Computed values

| Formula | Space group | Case | Functional | Remark | Maximum zone-center phonon frequency (no LO-TO splitting) [cm-1] | measured |
|---|---|---|---|---|---|---|
| LiHf2Ti | P4/mmm | - | hybrid DFT (HSE06) | without LO-TO splitting | 374 | - |
| NiMgGa | Amm2 | - | PET-OMat-S (machine-learned potential) | without LO-TO splitting | 347 | - |
| Ti$_{4}$Ga$_{3}$Hg | No. 139 | - | MACE-MPA-0 (machine-learned potential) | without LO-TO splitting | 283 | - |
| Pd$_{8}$Al | No. 139 | - | DFT (r2SCAN) | without LO-TO splitting | 224 | - |
| Co$_{2}$AlSi$_{2}$ | No. 164 | under biaxial strain of +0.75% in the (10-10) plane | hybrid DFT (HSE06) | without LO-TO splitting | 425 | - |
| Sc3Ru2Tl | P4/mmm | - | DFT (r2SCAN) | without LO-TO splitting | 308 | - |
| MnP-type platinum monosilicide | - | shear strain of +6.75% between the [010] and [100] directions | DFT (PBEsol) | without LO-TO splitting | 416 | - |
| CaYIr$_{2}$Ga | No. 44 | shear strain of +3% between the [001] and [100] directions | DFT (PBEsol) | without LO-TO splitting | 235 | - |
| Ti$_{3}$MoAl$_{2}$ | No. 123 | - | DFT (PBEsol) | without LO-TO splitting | 330 | - |
| chalcopyrite ZGP | No. 122 | - | DFT-LDA | without LO-TO splitting | 393 | highest zone-centre phonon = 399 cm⁻¹ (optical phonon spectroscopy) |
| V$_{2}$NbFe | No. 225 | - | HISS | without LO-TO splitting | 274 | - |
| monoclinic wolframite-type copper(II) tungstate | - | - | PET-OMat-S (machine-learned potential) | not the ground state; without LO-TO splitting | 851 | CuWO4 (P-1): highest zone-centre phonon = 906 cm⁻¹ (single crystal, Raman scattering) |
| SnMoS$_{4}$ | No. 160 | - | r2SCAN+D3(BJ) | without LO-TO splitting | 436 | - |
| Ba$_{5}$MgS$_{6}$ | No. 12 | - | DFT (r2SCAN) | without LO-TO splitting | 247 | - |
| Zn$_{2}$STe | No. 160 | shear strain of +5.4% between the [0001] and [1-100] directions | PET-OMat-S (machine-learned potential) | without LO-TO splitting | 306 | - |
| CuGeF$_{6}$ | No. 2 | under biaxial strain of -0.5% in the (001) plane | SevenNet-0 (machine-learned potential) | without LO-TO splitting | 588 | - |
| PbMnF6 | R-3m | - | DFT (PBEsol) | without LO-TO splitting | 605 | - |
| GaAl$_{2}$P$_{3}$ | No. 21 | - | PET-OMAD-S (machine-learned potential) | without LO-TO splitting | 438 | - |
| GeSi2 | Imma | +1% uniaxial strain along [010] | DFT (r2SCAN) | without LO-TO splitting | 500 | - |
| In$_{4}$AlP$_{4}$Sb | No. 44 | - | DFT (r2SCAN) | without LO-TO splitting | 394 | - |
| SrGaP | P3m1 | - | DFT (r2SCAN) | without LO-TO splitting | 260 | - |
| Y$_{3}$CoZn$_{2}$ | No. 123 | - | DFT (PBEsol) | without LO-TO splitting | 186 | - |
| PbGeSi$_{2}$O$_{8}$ | No. 71 | - | PET-OMAD-S (machine-learned potential) | without LO-TO splitting | 850 | - |
| Ti$_{2}$RhAl$_{3}$ | No. 156 | - | hybrid DFT (HSE06) | without LO-TO splitting | 341 | - |
| PtSi4C4Sn | P3m1 | - | DFT (r2SCAN) | without LO-TO splitting | 916 | - |
| SrClBr | R-3m | on the lattice of BaClBr | DFT (PBEsol) | without LO-TO splitting | 153 | - |
| ZnIn2Te4 | P-42m | - | DFT (r2SCAN) | without LO-TO splitting | 180 | ZnIn2Te4 (I-4): highest zone-centre phonon = 171 cm⁻¹ (far-infrared reflectivity) |
| MgCaZn$_{3}$Te$_{5}$ | No. 44 | - | SevenNet-l3i5 (machine-learned potential) | without LO-TO splitting | 247 | - |
| Mn$_{2}$CoSi | No. 216 | keeping the Mn$_{2}$RuSi lattice | DFT (PBEsol) | doubtful; without LO-TO splitting | 272 | - |
| RbBe$_{2}$F$_{5}$ | No. 5 | shear strain of +4.5% between the [010] and [100] directions | DFT (r2SCAN) | without LO-TO splitting | 970 | - |
| ScTa$_{3}$Zr$_{2}$ | No. 189 | - | DFT (PBEsol) | without LO-TO splitting | 239 | - |
| TiNbMoAl | No. 99 | shear strain of +3.6% between the [001] and [110] directions | SevenNet-0 (machine-learned potential) | without LO-TO splitting | 267 | - |